DFT results

Cs2GeSi (No. 73) | DFT-HSE06 | calculated band gap 1.62 eV
Zr8CoPd8Pb7Bi (No. 160), (01-12) surface | DFT-r2SCAN | E_surf 1.36 J/m^2
Sr2Ca2NiMnNb2O12 (Cc), (111) surface | DFT-r2SCAN (remark: may be polar) | E_surf 1.26 J/m^2
Zr2WN4 (No. 194) | DFT-r2SCAN | volume 12.4 Å³/atom
ZrMo2O5 (Pm-3n) | DFT-r2SCAN | largest atomic magnetic moment 0.45 μB | saturation magnetic polarisation Js 0.00 T | absolute value of the spin polarization at EF 0.00 % | energy change from FM to the most stable non-FM ordering -5 meV per magnetic atom
Bi2PdHfSe6 (No. 11) | r2SCAN+rVV10 | ρ 7.69 g cm⁻³ | energy above the lowest-energy combination of other phases 55 meV/atom | cohesive energy per atom 3.95 eV atom⁻¹
Cu3AlO6 (No. 146) | DFT-r2SCAN | formation enthalpy -1.22 eV atom⁻¹
ReB2 (No. 166) | DFT-r2SCAN | total magnetic moment per atom 0.00 μB/atom
TiGeO4 (No. 63) | DFT-r2SCAN | volume 11.6 Å³/atom
Rh2WO7 (No. 4) | r2SCAN+rVV10 | formation enthalpy -1.49 eV atom⁻¹
La3Cr2N6 (No. 139) | DFT-r2SCAN | volume 13.5 Å³/atom
SrMgIn2O5 (P21/m) | DFT-r2SCAN | total magnetic moment per atom 0.00 μB/atom
TiCo2Be (No. 166) | r2SCAN+DMFT at 600 K with a fixed double counting, paramagnetic | paramagnetic DMFT band gap 0.0 eV | correlation-induced mass enhancement calculated with DMFT 1.34 | γ per formula unit (DMFT) 10.9 mJ/(mol K²) | largest instantaneous local magnetic moment along one axis from DMFT 1.62 μB | largest persistent on-site moment along one axis in the paramagnetic DMFT solution 0.21 μB
Ba2SrCu3O7 (No. 47) | DFT-r2SCAN | B0 117 GPa
ZnHfWO6 (No. 60), gap: HSE06, wavelength: 480, thickness: 500 | r2SCAN with independent particles and HSE06's gap | polarization anisotropy of the absorption onset 0.04 eV | linear absorption coefficient at a wavelength of 480 nm 0.00 per μm | theoretical maximum solar cell efficiency for a film 500 nm thick 0.0 % | high-frequency dielectric constant ε∞ in the independent-particle approximation 4.59 | Abbe number 30.6
Ca2W2O7 (No. 88) | r2SCAN+U | shear modulus 93 GPa | E 232 GPa
U2Ir3Zn (No. 194), (11-22) surface | DFT-r2SCAN | E_surf 1.80 J/m^2
YRuGaSb3 (No. 129) | r2SCAN+rVV10 | ρ 7.56 g cm⁻³ | energy above the lowest-energy combination of other phases 49 meV/atom | cohesive energy per atom 4.36 eV atom⁻¹ | total density of states (TDOS) at EF 0.23 per eV per atom
Mg2MnWN4 (No. 31) | DFT-HSE06 | total magnetic moment per atom 0.00 μB/atom
Cs2Pt (No. 194) | DFT-r2SCAN | ρ 6.71 g cm⁻³ | cohesive energy per atom 2.43 eV atom⁻¹
MgAu2Al (Fm-3m) | DFT-r2SCAN | shear modulus 29 GPa | E 82 GPa
AgCuAl2S4 (No. 82), (110) surface | DFT-r2SCAN | E_surf 0.81 J/m^2
ScAg2Ga (No. 225) | r2SCAN+rVV10 | volume 17.3 Å³/atom
SrSnO2 (No. 61) | DFT-r2SCAN | formation enthalpy -2.28 eV atom⁻¹
InGaSnO5 (No. 10) | DFT-r2SCAN | B0 157 GPa
MnNiSi (No. 62) | DFT-r2SCAN | largest atomic magnetic moment 3.15 μB | saturation magnetic polarisation Js 0.99 T | absolute value of the spin polarization at EF 10 % | energy change from FM to the most stable non-FM ordering 55 meV per magnetic atom; vs measured: net moment 0.873 μB/atom
Hg3AuSi2OF13 (No. 1) | HSEsol | calculated min. direct gap 2.69 eV | calculated energy gap including spin-orbit interaction 2.38 eV | ρ 6.82 g cm⁻³ | energy above the lowest-energy combination of other phases 87 meV/atom
Ba3B2 (No. 123) | DFT-r2SCAN | ρ 3.53 g cm⁻³ | cohesive energy per atom 3.93 eV atom⁻¹ | total density of states (TDOS) at EF 0.15 per eV per atom
Sn3SbAs (No. 166) | r2SCAN+rVV10 | total magnetic moment per atom 0.00 μB/atom
Fe3VSeS3 (No. 9) | DFT-HSE06 | mean altermagnetic spin-splitting energy calculated with the HSE06 hybrid functional 0.054 eV
La3Pt2Au3Bi (No. 189), (21-31) surface | DFT-PBEsol | E_surf 0.96 J/m^2
NbVS3 (No. 2) | r2SCAN+rVV10 | volume 17.3 Å³/atom